Simulation summary

* BVO₄ in I4̄, no. 82, at a pressure of 4 GPa: r²SCAN volume per atom 11.8 Å³/atom
* ordered W₀.₅Mo₀.₅ in Cmmm, no. 65: WC volume per atom 15.7 Å³/atom
* CoPtGeSi in Pmn2₁, no. 31: MACE-MPA-0 (machine-learned potential) volume per atom 14.3 Å³/atom
* ordered AlSb₀.₂₅P₀.₂₅As₀.₅ in Pm, no. 6, -3% (001) biaxial strain: GGA-PBE volume per atom 23.3 Å³/atom
* WSeS (tungsten sulfide selenide) in P6̄m2, no. 187, -2.4% (0001) biaxial strain: PBE+D3(BJ) volume per atom 17.9 Å³/atom
* CaC2-type lutetium dicarbide: r²SCAN volume per atom 12.7 Å³/atom
* defect chalcopyrite cadmium gallium sulfide, uniaxial [100] strain of +1.5%: PET-MAD-S 1.6 (machine-learned potential) volume per atom 22.9 Å³/atom [measured: unstrained CdGa2S4 (I-4): volume 22.37 Å³/atom (diffraction)]
* 4H-carborundum, -4.5% (0001) biaxial strain: GGA-PBEsol volume per atom 9.5 Å³/atom [measured: unstrained SiC (R3m): volume 10.36 Å³/atom (diffraction)]
* NbN (niobium(III) nitride) in I4₁md, no. 109, +2% (100) biaxial strain: PET-OMat-S (machine-learned potential) volume per atom 11.5 Å³/atom [measured: unstrained NbN (Fm-3m): volume 10.50 Å³/atom (diffraction)]
* MnZn₃ in Cmmm, no. 65: GGA-PBEsol (remark: not the ground state) volume per atom 13.3 Å³/atom [measured: MnZn3 (Pm-3m): volume 14.38 Å³/atom (diffraction)]
* rutile iron difluoride in P4₂/mnm, no. 136: GGA-PBE volume per atom 12.5 Å³/atom [measured: volume 12.17 Å³/atom (diffraction)]
* cubic SrSnO3 in Pm-3m: GGA-PBE volume per atom 13.8 Å³/atom [measured: SrSnO3 (Pnma): volume 13.07 Å³/atom (diffraction)]
* Ti₂CN in P4/mmm, no. 123: PET-OMat-S (machine-learned potential) volume per atom 9.9 Å³/atom
* Cd₃In in Pm3̄m, no. 221: DFT-LDA volume per atom 20.9 Å³/atom
* BaTiS3 in Pm-3m: GGA-PBE volume per atom 22.6 Å³/atom [measured: BaTiS3 (P63/mmc): volume 22.92 Å³/atom (diffraction)]
* GaAl3N4 in Pmm2: r²SCAN volume per atom 10.1 Å³/atom
* Ta2NbC3 in C2/m, Immm order: PET-OMat-S (machine-learned potential) volume per atom 11.3 Å³/atom
* 2H-tungsten(IV) selenide in P6₃/mmc, no. 194, +2.4% (0001) biaxial strain: PBE+D3(BJ) volume per atom 20.6 Å³/atom [measured: unstrained WSe2 (P63/mmc): volume 20.26 Å³/atom (diffraction)]
* ordered Sn₁.₅Ge₁.₅N₄ in Pm, no. 6, +1.5% (100) biaxial strain: GGA-PBE volume per atom 15.1 Å³/atom
* Na₂NiO₂ in Immm, no. 71, uniaxial [100] strain of +3%: r²SCAN volume per atom 12.4 Å³/atom [measured: unstrained Na2NiO2 (Cmc21): volume 11.84 Å³/atom (diffraction)]
* Sc₃TiN₄ in Pm3̄m, no. 221, uniaxial [111] strain of +3%: GGA-PBEsol volume per atom 10.8 Å³/atom
* SiSe₂ (silicon(IV) selenide) in P3̄m1, no. 164: rev-vdW-DF2 volume per atom 21.6 Å³/atom [measured: SiSe2 (Ibam): volume 28.25 Å³/atom (diffraction)]
* 2H-gold: MACE-MPA-0 (machine-learned potential) volume per atom 18.1 Å³/atom [measured: volume 17.77 Å³/atom (diffraction)]
* SnZnO₂ in P4̄m2, no. 115: PET-OMat-S (machine-learned potential) volume per atom 15.9 Å³/atom